DFT results

When C50H60N4S2 (P-1) at ambient pressure is measured, the volume is 9.71 Å³/atom (293 K, diffraction). Within r2SCAN+D3(BJ), C50H60N4S2 [P-1, No. 2] (pressure: 4 GPa) is found to have a volume of 7.5 Å³/atom.
Mn2MgB2 [I4/mmm, No. 139] was studied in HSE06 (remark: doubtful: it relaxed to a cell whose proportions differ from the given one's by over 8%), where its energy of formation equals 0.24 eV/atom.
Within LDA, scheelite-type CaMoO4 [I41/a] is found to have a mean electron mass of 2.48 m_e.
ordered Bi2Se2Te0.5S0.5 [C2/m, No. 12] was studied in r2SCAN+rVV10, where its energy of formation equals -0.38 eV/atom.
Ir2Cu4Al [C2/m] was studied in PBEsol, where its volume equals 12.7 Å³/atom.
Within CHGNet 0.3.0 (machine-learned potential), IrLaBa2O6 [C2/m, No. 12] (-0.5% biaxial strain parallel to (001)) is found to have a volume of 16.1 Å³/atom.
Pt2VGe [I4/mmm, No. 139] (in the unit cell of VNi2Ge) was studied in OFR2, where its density of states within about 0.2 eV of the Fermi level equals 0.503 states/eV per atom, its mean Fermi velocity equals 4.308 10⁵ m/s, its spin polarisation near the Fermi level equals 11.76 % and its largest spin moment on one atom equals 1.169 μB.
Co4IrTa [F-43m, No. 216] (-1.5% biaxial strain parallel to (001)) was studied in r2SCAN, where its density of states within about 0.2 eV of the Fermi level equals 0.912 states/eV per atom, its spin polarisation near the Fermi level equals -52.27 % and its largest spin moment on one atom equals 1.898 μB.
Ge5S2SeTe2 [I4mm] was studied in r2SCAN, where its hole mass (harmonic mean over directions) equals 0.184 m_e and its median energy of the optical transitions equals 1.676 eV.
In experiments on Si0.5Ge0.5 (alloy, amorphous), the optical gap is 1.43 eV (film, hydrogenated a-Si,Ge:H, about 50 at.% Ge, magnetron sputtered, Tauc plot). Within GLLB-SC, SiGe [P3m1] is found to have a calculated band gap of 0.88 eV.
BiInNa2I6 [R3, No. 146] (-0.5% biaxial strain parallel to (0001)) was studied in HSE06 (remark: doubtful), where its mean electron mass equals 0.59 m_e.
Hg3HfSe2Br6 [P21/c] was studied in HSE06, where its lattice constant a equals 7.167 Å, its lattice constant b equals 7.813 Å, its lattice constant c equals 13.72 Å, its density equals 6.128 g/cm³, its mean distance to the nearest neighbour equals 2.572 Å and its β of the conventional cell equals 90.55 °.
Zn2LaSrSi2 [P-3m1, No. 164] was studied in PBEsol, where its lowest optical phonon at the zone centre (negative if imaginary) equals 94.84 cm⁻¹.
Within PBEsol, Sc6In2CN [P4/mmm] is found to have a volume of 17.8 Å³/atom.
Within LDA, RbNiO6I [P312] is found to have a mean electron mass of 2.09 m_e.
Al4Ni3Co2 [Pmmm, No. 47] was studied in PBEsol, where its energy of formation equals -0.09 eV/atom.
Mo2RhPt [Cmmm] (+6.75% shear strain between [100] and [010]) was studied in WC, where its density of states within about 0.2 eV of the Fermi level equals 0.761 states/eV per atom and its mean Fermi velocity equals 4.496 10⁵ m/s.
ordered In0.2Ga0.8P0.4As0.6 [Imm2, No. 44] was studied in r2SCAN+rVV10 (remark: doubtful: it includes the strain energy of another functional's geometry), where its energy of formation equals -0.42 eV/atom.
When unstrained YTaO4 (C2/c) is measured, the band gap is 5.0 eV (transmittance). Within HSE06, yttrium orthotantalate (YTaO4) [Cmc2_1, No. 36] (in the unit cell of BiTaO4) is found to have a calculated smallest direct gap of 5.284 eV.
In5SbAs4 [I4/mmm] (at 1 GPa) was studied in r2SCAN, where its volume equals 23.7 Å³/atom.
Experimentally, unstrained SiSe2 (Ibam) has a volume of 28.28 Å³/atom (diffraction). Within PBEsol, silicon(IV) selenide (SiSe2) [P2_1/c, No. 14] (-3% axial strain in the [010] direction) is found to have a volume of 25.3 Å³/atom.
WCrZr [P-4m2, No. 115] was studied in PBEsol, where its density of states within about 0.4 eV of the Fermi level equals 0.718 states/eV per atom.
Within WC, ScPtAuCu [Pmmm] is found to have a density of states within about 0.2 eV of the Fermi level of 0.654 states/eV per atom and a mean Fermi velocity of 3.792 10⁵ m/s.
BaAuNiF6 [C2] was studied in PBEsol (remark: doubtful: the gap is so narrow that the bands may be inverted), where its mean electron mass equals 5.76 m_e.